Simulation summary

| crystal | space group | case | functional | remark | result | measured |
|---|---|---|---|---|---|---|
| gas-phase dissociative ionization e⁻ + Cu(OH)(Me-amd) → Cu(Me-amd) + OH⁺ + 2 e⁻ | - | Me-amd: N,N'-dimethylacetamidinato | ωB97M-V//ωB97X-D3(BJ) | not checked against measurements; the double hybrid and the other functionals disagree | thermochemical threshold energy at 0 K 16.14 eV | - |
| a-SiO2 (4.1 OH/nm²) | - | reaction O-H* + Hf(OtBu)4 → O-Hf(OtBu)3* + tBuOH (Hf(OtBu)4 = tetrakis(tert-butoxo)hafnium) at a full inhibitor layer of butylphosphonic acid (bound by BuPO3H2 + OH* → PC4H10O3* + H2O; 3.4 per nm²), less one molecule per cell,, 1.45 nm² periodic slab, gas held at 10 Pa | transition-state theory on ωB97M-V//r2SCAN+rVV10 | not checked against measurements; from a constrained structure, not a true saddle; one patch of a glass that a learned potential made; the separated products may be too high; the slab has a lower form; with estimated vibrations | log10 of the net rate per site in s⁻¹, ignoring competing reactions (150 °C) -12.4; log10 of the net rate per site in s⁻¹, ignoring competing reactions (250 °C) -11.6; log10 of the net rate per site in s⁻¹, ignoring competing reactions (350 °C) -11.1 | - |
| gas-phase oxidative addition Rh(C2H4)Cp + CH4 → RhH(C2H4)(CH3)Cp | - | - | ωB97M-V//ωB97X-D3(BJ) | this method missed its lab check on transition metals' reaction enthalpies | reaction enthalpy at 298 K -26.0 kJ/mol; Gibbs energy of reaction at 100 °C and 1 bar 28.1 kJ/mol; Gibbs energy of reaction at 200 °C and 1 bar 42.6 kJ/mol; Gibbs energy of reaction at 300 °C and 1 bar 56.8 kJ/mol; Gibbs energy of reaction at 400 °C and 1 bar 70.9 kJ/mol | - |
| clean Ge0.875Sn0.125(001)-2×1, strained to the lattice of Ge (−1.9%) | - | reaction Si2H6(g) → Si2H5* + H* (dissociative adsorption) at the two atoms of one dimer (bare Ge and bare Ge), 2.56 nm² cell | transition-state theory on rev-vdW-DF2//r2SCAN+rVV10 | r2SCAN+rVV10 missed its lab check on barriers; one random arrangement of the alloy | log10 of the rate of crossing the barrier in s⁻¹ (from the gas at 1 Torr, per free site, 300 °C) -0.1; log10 of the rate of crossing the barrier in s⁻¹ (from the gas at 1 Torr, per free site, 400 °C) 0.2; log10 of the rate of crossing the barrier in s⁻¹ (from the gas at 1 Torr, per free site, 500 °C) 0.4; log10 of the rate constant of crossing the barrier in s⁻¹ (from the adsorbed state, 300 °C) 7.0; log10 of the rate constant of crossing the barrier in s⁻¹ (from the adsorbed state, 400 °C) 7.7; log10 of the rate constant of crossing the barrier in s⁻¹ (from the adsorbed state, 500 °C) 8.3 | - |
| reaction Cu(dmap)2* → Cu(CH3N(CH3)CH2CH(CH2)O)(dmap)* + H* on Al-terminated θ-CuAl2(001) precovered with 5.5 CH3 per nm² | - | 1.83 nm² cell, dmap: 1-dimethylamino-2-propoxide | RPBE//rev-vdW-DF2 | the surface itself rearranges; the layer rearranges into a higher form than its reference, and a lower one may exist; it binds differently on the clean surface | energy of the transition state less that on the clean surface, both relative to the gas 2.13 eV | - |
| amorphous multicomponent oxide with In, Ga and Zn cations in a mole ratio of 1:2:1 | - | In atom (bonded to 5 O; 2.56 Å from the defect) at interstitial H (charge -1; as H on metal; nearest metals Zn at 1.7 Å, In at 2.0 Å, In at 2.6 Å, Zn at 3.0 Å and Ga at 3.1 Å) | HSE06 on r2SCAN geometries | such values missed their lab check, which had only other elements; a learned potential made the glass; usually not the lowest form at this charge | quadrupole coupling C_Q of ¹¹⁵In -318 MHz | - |
| aqueous F⁻ attack on cluster-modeled low-k organosilicate (Si(OSiH3)(OH)2-CH3) with Si-C bond rupture | - | 3 additional explicit H₂O, etchant at 1 mol L⁻¹, associative reaction path | PBE0-D3(BJ)/SMD//B3LYP-D4 | this method missed its lab check; the change with temperature is unreliable | log10 of the Eyring rate per bond in s⁻¹ (80 °C, 1 mol/L of etchant) -12.9 | - |
| Sb dissolved interstitially in amorphous silicon nitride SiN:H with 20% H | - | electron chemical potential at midgap | r2SCAN+rVV10 on r2SCAN geometries | not checked against measurements; the glass is a bond-switching model; no lower charge was tried; the guest binds to a flaw of the glass in some cells | most stable charge state -1 e | - |
| reaction Ru(chd)* + O* → Ru(cyclo[CH2CHCHCHCHCH])* + OH* on Ru(10-15) | - | chd: 1,3-cyclohexadiene | rev-vdW-DF2 | this method puts whole depositions too far uphill | reaction energy (each species adsorbed separately) -0.03 eV | - |
| isolated neutral He–F atom pair | - | lowest-energy electronic solution found, vs. two non-interacting atoms | scalar-relativistic ωB97M-V | not checked against measurements | interaction energy (0.05 Å apart) 3830.6 eV; interaction energy (0.07 Å apart) 2469.7 eV; interaction energy (0.1 Å apart) 1502.4 eV; interaction energy (0.125 Å apart) 1074.3 eV; interaction energy (0.15 Å apart) 799.4 eV; interaction energy (0.2 Å apart) 473.8 eV | - |
| amorphous oxide of In and Zn in the atomic ratio 1:3 | - | In atom (bonded to 5 O; 2.90 Å from the defect) at interstitial H (charge +1; as a hydroxyl; nearest metals Zn at 2.4 Å, Zn at 2.5 Å, Zn at 2.5 Å, Zn at 2.5 Å and In at 2.6 Å) | LAK on r2SCAN geometries | such values missed their lab check, which had only other elements; a learned potential made the glass; the sign means little, as η is near 1 | quadrupole coupling C_Q of ¹¹⁵In -207 MHz | - |
| amorphous InGaZnO4 (cooled at 3 K/ps) | - | O atom (bonded to 2 In and 1 Ga; to 2 In, 1 Ga and 1 Zn without the defect; 3.25 Å from the defect) at interstitial H (charge -1; as a hydroxyl; nearest metals Ga at 2.4 Å, In at 2.7 Å, Ga at 2.7 Å, In at 2.9 Å and Ga at 3.2 Å) | LAK on r2SCAN geometries | such values missed their lab check; a learned potential made the glass; it may ionize in a larger cell; metals trap two of the electrons, and in HSE06 such forms are almost never as stable as charge +1 | quadrupole coupling C_Q of ¹⁷O 4.26 MHz | - |
| orthorhombic IrSi (100) surface | Pnma | outer planes as cut: Si/Ir2/Si/Si at depths of 0.0/1.0/2.0/2.8 Å, axes: 5.6 × 3.3 × 6.3 Å | RPBE//rev-vdW-DF2 | not checked against measurements | work function 4.81 eV | IrSi (Pnma): work function 5.08 eV (photoemission in UHV) |
| amorphous multicomponent oxide with In, Ga and Zn cations in a mole ratio of 5:1:6 | - | O atom (bonded to 2 In and 1 Zn at 1.93 to 2.25 Å), melt-quench model no. 4, without defects | LAK on r2SCAN geometries | such values missed their lab check; a learned potential made the glass; the sign means little, as η is near 1 | quadrupole coupling C_Q of ¹⁷O 3.76 MHz | - |
| a-TiO2 (4.1 OH/nm²) | - | reaction O-H* + MoCl5 → O-MoCl4* + HCl at a full inhibitor layer of butanethiol (bound by BuSH + OH* → C4H9S* + H2O; 2.7 per nm²), supercell area of 1.46 nm² | HSE06-D3(BJ)//r2SCAN+rVV10 | not checked against measurements; a lower path may exist; an unconfirmed saddle; one patch of a glass that a learned potential made | transition-state energy (relative to the separated reactants) 0.00 eV; activation barrier (from the adsorbed state) 1.84 eV; shift of the transition-state energy by the inhibitor (inhibited less uninhibited surface, each at its best site) 1.12 eV | - |
| (001)-oriented SrRuO3/P4mm-BaTiO3/SrRuO3 heterostructure with RuO2-terminated electrodes under short-circuit boundary conditions | - | 17 cation planes thick, ending in BaO, cubic perovskite SrRuO3 strained to fit the film, abrupt single-domain model, with Sr in place of all the outermost cations at its top interface, polarized away from the top interface, planes counted from the interface that the polarization points away from | r2SCAN+rVV10 | not checked against measurements | mean cation Bader charge in cation plane 1 1.63 e; mean cation Bader charge in cation plane 2 2.30 e; mean cation Bader charge in cation plane 3 1.56 e; mean cation Bader charge in cation plane 4 2.30 e; mean cation Bader charge in cation plane 5 1.56 e; mean cation Bader charge in cation plane 6 2.30 e | - |
| the aqueous conversion of [MoF2(OH)3(H2O)]⁻ (distorted octahedral, triplet) to [MoOF2(OH)(H2O)]⁻ (trigonal bipyramidal, singlet) | - | balanced by liquid water | LC-ωPBE-D3(BJ)/SMD//B3LYP-D4 with no outer waters | not checked against measurements | standard Gibbs energy change at 25 °C 49.8 kJ/mol | - |
| free-standing monolayer 1T-HfS2 with one S vacancy in the upper face | - | in a periodic sheet of 47 atoms | HSE06-D3(BJ) on r2SCAN+rVV10 geometries | - | calculated gap between the filled and empty levels at Γ 0.36 eV | - |
| gas-phase abstraction Co(tmeda)Cl2 + H → Co(CH3N(CH2)CH2CH2N(CH3)CH3)Cl2 + H2 | - | tmeda: tetramethylethylenediamine | transition-state theory with Eckart tunneling on ωB97M-V//ωB97X-D3(BJ) | not checked against measurements; spin-contaminated | log10 of the rate constant in cm³ molecule⁻¹ s⁻¹ (100 °C, high-pressure limit) -21.1; log10 of the rate constant in cm³ molecule⁻¹ s⁻¹ (200 °C, high-pressure limit) -19.3; log10 of the rate constant in cm³ molecule⁻¹ s⁻¹ (300 °C, high-pressure limit) -18.1; log10 of the rate constant in cm³ molecule⁻¹ s⁻¹ (400 °C, high-pressure limit) -17.1 | - |
| Ge-doped m-Hf0.5Zr0.5O2 (P21/c), 6.25 cat% Ge | - | on a (111) polar-phase template at -1% epitaxial strain, in its own energetically favored orientation, one Hf15Zr15Ge2O64 quasirandom configuration | r²SCAN | not checked against measurements; the monoclinic phase is strongly distorted | energy relative to the polar Pca21 film -16.7 meV per formula unit | - |
| the gas-phase dissociation AuI → Au + I | - | - | PBE0-D3(BJ)//ωB97X-D3(BJ) | not checked against measurements; includes a large, rough spin-orbit shift | bond dissociation energy at 0 K 2.34 eV | - |
| a free-standing (001) film of 6 cation layers cut from antipolar orthorhombic (Pbca) HfO2 | - | indexed on a 10.0 × 5.2 × 5.0 Å cell, at -3% biaxial strain, bare | r2SCAN+rVV10 | not checked against measurements | mean cation Bader charge in cation layer 1 (counted from the surface, mean of both faces) 2.57 e; mean cation Bader charge in cation layer 2 (counted from the surface, mean of both faces) 2.65 e; mean cation Bader charge in cation layer 3 (counted from the surface, mean of both faces) 2.65 e | - |
| otherwise bare Ge(001)-2×1 surface with a full top layer of Si atoms | - | reaction PH3(g) → PH2* + H* (dissociative adsorption) at the two atoms of one dimer (bare Si and bare Si), surface supercell of 2.56 nm² | RPBE//r2SCAN+rVV10 | r2SCAN+rVV10 missed its lab check on barriers | activation barrier (from the adsorbed state) 0.63 eV; transition-state energy (relative to the separated reactants) -0.05 eV; reverse barrier 1.68 eV | - |
| *N2H4 → *NH2NH + *H on Mo(110) predosed with oxygen to 10.7 atoms nm⁻² | - | A = 1.12 nm² | rev-vdW-DF2 | not checked against measurements; the layer rearranges into a lower form than its reference; the layer has a lower arrangement that the search missed | reaction energy (each species adsorbed separately) -0.78 eV | - |